Within AM05, Cs2SnPbI6 (P4/m) (remark: doubtful: it includes the strain energy of another functional's geometry) is found to have a formation energy referenced to the P4/mbm phases of CsSnI<sub>3</sub> and CsPbI<sub>3</sub> of 0.817 meV per atom.

When MnTiO3 (R-3) is measured, the volume is 10.89 Å³/atom (diffraction). MnTiO3 (R3c) was studied in PBEsol+U (remark: not the ground state), where its volume equals 10.8 A^3/atom.

When TlI (Cmcm) is measured, the ionisation energy is 5.6 eV (p-type). A freestanding sheet of orthorhombic TlI (4L) was studied in LDA, where its IP equals 5.34 eV.

Within PBE, the Mo<sub>3</sub>CrN<sub>4</sub> (11-20) surface (P-6m2, hexagonal) (t<sub>film</sub> = 4.2 Å) (remark: doubtful) is found to have an E<sub>vac</sub> − E<sub>F</sub> of 4.09 eV.

A sheet of CdSnS2 (R3m) (1 layer) was studied in rev-vdW-DF2 (remark: doubtful), where its electron affinity χ equals 5.56 eV.

Within PBEsol, the (11-20) surface of B2NP (R3m) (5.8 Å film) is found to have an IP of 5.36 eV.

Within r²SCAN, a (001) surface slab of SiO<sub>2</sub> (~9 Å thick, outermost O replaced by S) is found to have an IP of 7.37 eV.

Within PBE+D3(BJ), a sheet of GeCr2SiTe6 (R3) (2 layers) is found to have a cleavage energy E<sub>cl</sub> of 0.45 J m-2.